Computed values

| Crystal | Space group | Case | Theory | Remark | Result | observed |
|---|---|---|---|---|---|---|
| K₃YF₆ | #14 | - | PBE0 | the highest of several in any direction | longitudinal-optical (LO) phonon frequency at the Brillouin zone center 464 1/cm | - |
| Li₂Pt₃B | #212 | - | GGA-PBE | - | formation energy -0.6 eV per atom | - |
| K3Nb2AsSe11 | Cc | on the r2SCAN+rVV10 structure | PBEsol with its own U and V | - | theoretical band gap 1.3 eV | - |
| A15 Cr₃Si | - | - | optB88-vdW | - | formation energy -0.3 eV per atom | formation enthalpy = -33.7 kcal/mol (298 K) |
| L12 ZrRh₃ | #221 | - | LDA | - | elastic tensor component C33 378 GPa; elastic tensor component C44 168 GPa; elastic tensor component C66 168 GPa | - |
| AuBe5-type ZrNi₅ | #216 | - | r²SCAN | - | V/N 12 Å³/atom | - |
| Zr₅Pb₃ | #193 | - | LAK | - | formation energy -0.2 eV per atom | formation enthalpy = -404.8 kJ/mol (high-temperature direct synthesis calorimetry) |
| ZrSiS | #129 | - | revPBE | - | longitudinal elastic wave velocity 6.93 km s⁻¹; transverse sound velocity 4.17 km s⁻¹; Debye temperature 526 K | - |